Computed values

Formula	Symmetry	System	experiment	Functional	Remark	Result
titanium dioxide (TiO2)	P6222, no. 180	-	TiO2 (tetragonal): density = 4.25 g/cm³ (theoretical (fully dense))	r²SCAN	-	density 2.234 g/cm^3; nearest-neighbor distance averaged over all atoms 1.812 Å; unit-cell parameter a 5.720 Å; cell parameter along the c axis 6.286 Å; average distance from the Ti site to its 4 nearest neighbors 1.812 Å
CoAuSb4	C2/m, no. 12	-	-	rev-vdW-DF2	-	density 9.001 g/cm^3; nearest-neighbor distance averaged over all atoms 2.785 Å; unit-cell parameter a 12.62 Å; cell parameter along the b axis 3.108 Å; cell parameter along the c axis 7.303 Å; interaxial angle β in the conventional cell 106.8 degrees
InGaAl3As5	R3m	-	-	r²SCAN	-	reciprocal of the direction-averaged inverse hole effective mass 0.213 m₀
TlAgSe	P4/mmm, no. 123	15 GPa	TlAgSe (Pnma) at ambient pressure: volume = 25.11 Å³/atom (diffraction)	WC	-	V/N 22.8 A^3/atom
AgIn	P3m1, no. 156	uniaxial [0001] strain of -0.8%	-	PBE	doubtful	DOS within ~0.2 eV of EF 0.326 states/eV per atom
wurtzite aluminum antimonide	P63mc, no. 186	-	-	r2SCAN+D3(BJ)	-	total energy with respect to the I-4m2 structure -334.1 meV atom⁻¹
CdGa2O4	Cc	-	-	PBEsol	-	reciprocal of the direction-averaged inverse hole effective mass 0.852 m₀
rutile tin dioxide	-	under biaxial strain of +1.5% in the (110) plane	-	LDA	-	reciprocal of the direction-averaged inverse hole effective mass 1.409 m₀; E_strained − E_unstrained 8.562 meV atom⁻¹; average in-plane stress (σxx + σyy)/2 (tensile > 0) 7.260 GPa
ordered Ga0.8Al0.2P	R3m, no. 160	-	-	PBEsol	-	single-crystal elastic constant C13 41.43 GPa; single-crystal elastic constant C33 173.5 GPa; single-crystal elastic constant C44 45.59 GPa; VRH Poisson's ratio 0.248; empirically estimated Vickers hardness 7.797 GPa; longitudinal sound speed in the polycrystalline material 6.376 km s⁻¹
PbCdS2	I4/mcm, no. 140	3 GPa	-	r²SCAN	-	ΔV/V0 -4.542 %
indium monotelluride (InTe)	C2/m, no. 12	-	InTe (I4/mcm): formation enthalpy = -71.2 kJ/mol (298.15 K, direct synthesis in a calorimetric bomb)	PBE+D3(BJ)	-	E_f -0.27 eV atom⁻¹
MoTaNbC3	P3m1	-	-	vdW-DF	-	DOS within ~0.2 eV of EF 0.485 states/eV per atom
HfGeSi4N8	R3m, no. 160	-	-	PBE	-	average electron effective mass 0.31 m₀
Ti3Nb3Al2C4	P-3m1, no. 164	under biaxial strain of +3% in the (10-10) plane, other dimensions fixed	-	RPBE	-	DOS within ~0.4 eV of EF 0.344 states/eV per atom
ZrTiMoSi6	P2, no. 3	-	-	PBE	-	V/N 14.8 A^3/atom
ordered W0.25Mo0.75O3	Pm, no. 6	under biaxial strain of -1.2% in the (001) plane	-	B3LYP	-	theoretical lowest direct bandgap 3.721 eV
WGeSi	Cm, no. 8	-	-	r²SCAN	-	DOS within ~0.2 eV of EF 0.099 states/eV per atom
ordered Hf0.5Zr0.5Si	Pmc21, no. 26	under biaxial strain of -0.8% in the (010) plane	-	PBE	-	maximum distance from Hf to its first-shell neighbors 2.903 Å; out-of-plane strain ε⊥ for the (010) orientation 0.420 %
ordered Cs0.5Rb0.5Br4	Pc, no. 7	constrained to the CsRbI8 lattice	-	HSE06	-	theoretical band gap Eg 3.21 eV
ordered Ga0.5Al0.5P0.25As0.75	R3m, no. 160	-	-	GFN1-xTB (tight binding)	-	V/N 22.4 A^3/atom
Lu2GaAlS5O	Cm	-	-	PBEsol	-	mean radius of the first coordination shell around the lutetium site 2.568 Å
MnRhNiSn	F-43m, no. 216	under biaxial strain of +1% in the (111) plane	unstrained MnRhNiSn (L2_1 Heusler, Fm-3m): saturation moment per atom = 1.01 μB	PBEsol	-	net magnetization 1.05 μB/atom
calcite CaCO3	R-3c	+1.5% shear strain between [1-100] and [0001]	-	r²SCAN	-	E_strained − E_unstrained 0.320 meV atom⁻¹; shearing stress (τ) 0.539 GPa
PtNi2Al3	Fmm2, no. 42	uniaxial [100] strain of +1.2%	-	EAM (force field)	-	V/N 14.5 A^3/atom
PdNi3GeSi	Pmma	at 3 GPa	-	r²SCAN	-	V/N 12.0 A^3/atom
SrCaRu2O6	I-42m	-1.5% biaxial strain in the (100) plane	-	MACE-MPA-0 (machine-learned potential)	-	E_strained − E_unstrained 3.600 meV atom⁻¹; average in-plane stress (σxx + σyy)/2 (tensile > 0) -3.194 GPa
Hg4PTe2Br	Pmm2, no. 25	constrained to the Cd4PTe2Br lattice	-	PBE	-	nearest-neighbor distance averaged over all atoms 2.646 Å; mean radius of the first coordination shell around the mercury site 2.674 Å
GdScO3	Pnma	+1.6% uniaxial strain along [010]	-	r²SCAN	-	average electron effective mass 2.26 m₀
MgZn2O3	Imm2	-	MgZn2O3 (alloy, P63mc): band gap = 3.99 eV (film, optical transmission)	HSE06@PBE	-	theoretical lowest direct bandgap 3.265 eV
NaCuS	P4/nmm, no. 129	under biaxial strain of +3% in the (001) plane, other dimensions fixed	-	PET-MAD-S 1.6 (machine-learned potential)	without LO-TO splitting	highest-frequency Γ mode without LO–TO splitting 238 cm-1
HfZr2S6	P-3m1, no. 164	-	-	optB88-vdW	-	theoretical lowest direct bandgap 1.522 eV
TiSnTe4	P2/m	-	-	rev-vdW-DF2	-	DOS within ~0.2 eV of EF 0.550 states/eV per atom